{"compound": "Mo1 N3 Nb2", "space_group": "P63/mmc", "method": "LDA", "volume [Å³ per atom]": 10.1}
{"compound": "C1 O1 Zr2", "space_group": "R-3m", "method": "r2SCAN", "volume [Å³ per atom]": 12.7}
{"compound": "rutile tin dioxide", "system": "-4.5% uniaxial strain parallel to [110]", "expt.": "unstrained SnO2 (P42/mnm): volume 11.92 Å³/atom (diffraction)", "method": "PET-OMAD-S (machine-learned potential)", "volume [Å³ per atom]": 11.8}
{"compound": "Bi2 La1 Y1", "space_group": "R-3m", "system": "(10-10) biaxial strain, ε = +0.5%", "method": "PBEsol", "volume [Å³ per atom]": 32.9}
{"compound": "B1 P1 Si2", "space_group": "I-42d", "system": "pressurized to 2 GPa", "method": "HSE06", "volume [Å³ per atom]": 14.9}
{"compound": "Ba1 Pb1 Te2", "space_group": "R-3m", "method": "PBEsol", "volume [Å³ per atom]": 37.6}
{"compound": "Mo3 S3 Se2 Te1", "space_group": "P3m1", "method": "HSE06+D3(BJ)", "volume [Å³ per atom]": 18.3}
{"compound": "As3 B3 In2 Sb2", "space_group": "Imm2", "system": "pressurized to 16 GPa", "method": "mBEEF", "volume [Å³ per atom]": 17.7}
{"compound": "LiAlS2", "space_group": "P3m1", "method": "LDA", "volume [Å³ per atom]": 16.6}
{"compound": "Cd3Hg2Zn3S8", "space_group": "P3m1", "method": "PET-MAD-S 1.6+D3(BJ) (machine-learned potential)", "volume [Å³ per atom]": 22.9}
{"compound": "Lu2 N1", "space_group": "R-3m", "method": "rVV10", "volume [Å³ per atom]": 18.9}
{"compound": "Ba5 O15 V4", "space_group": "P-3m1", "method": "PET-MAD-S 1.6+D3(BJ) (machine-learned potential)", "volume [Å³ per atom]": 13.0}
{"compound": "Ag2HgSnS4", "space_group": "I-42m", "method": "r2SCAN", "volume [Å³ per atom]": 24.7}
{"compound": "Pd1 Si2", "space_group": "Fm-3m", "method": "PET-OMAD-S (machine-learned potential)", "volume [Å³ per atom]": 15.9}
{"compound": "Ba1 Cu4 P2", "space_group": "Cmmm", "method": "MACE-MPA-0 (machine-learned potential)", "volume [Å³ per atom]": 17.9}
{"compound": "Bi2 Fe1", "space_group": "I4/mcm", "method": "LDA", "volume [Å³ per atom]": 21.5}